Simulation summary

[CHGNet 0.3.0 (machine-learned potential)] trigonal K3NaCr2O8, -2% equibiaxial strain in (10-10): atomic volume = 16.7 Å^3/atom [lab value: unstrained K3NaCr2O8 (P-3m1): volume 15.97 Å³/atom (diffraction)]
[PET-MAD-S 1.6 (machine-learned potential)] cobalt platinum silicide Co2Pt3Si10 [I4/mmm, #139], under 3 GPa pressure: atomic volume = 14.2 Å^3/atom
[PET-OMat-S (machine-learned potential)] lead tin selenide PbSnSe2 [R-3m, #166], under 4 GPa pressure: atomic volume = 26.8 Å^3/atom
[AM05] anatase-type SnO2 [I4_1/amd, #141]: atomic volume = 13.8 Å^3/atom [lab value: SnO2 (P42/mnm): volume 11.92 Å³/atom (diffraction)]
[PET-OMAD-S (machine-learned potential)] Rb2MoO4 [C2/m], +1.5% uniaxial strain along [100]: atomic volume = 20.1 Å^3/atom [lab value: unstrained Rb2MoO4 (C2/m): volume 20.24 Å³/atom (diffraction)]
[PBE+D3(BJ)] AlPSe4 [I222, #23]: atomic volume = 26.7 Å^3/atom
[DFT-PBE] cadmium mercury lead selenide CdHgPb3Se5 [Imm2, #44]: atomic volume = 36.4 Å^3/atom
[DFT-PBE] V3InGa2 [Pbcm]: atomic volume = 15.6 Å^3/atom
[DFT-PBE] Cd2SeSO8 [Amm2, #38], +1.6% equibiaxial strain in (001): atomic volume = 14.8 Å^3/atom
[PBE+D4] La2SSe2 [P-6m2, #187]: atomic volume = 34.4 Å^3/atom
[DFT-PBE] GeSi2 [P3m1]: atomic volume = 21.5 Å^3/atom
[GFN1-xTB (tight binding)] hexagonal close-packed Ru, under 6 GPa pressure: atomic volume = 13.7 Å^3/atom [lab value: Ru (P63/mmc) at ambient pressure: volume 13.57 Å³/atom (diffraction)]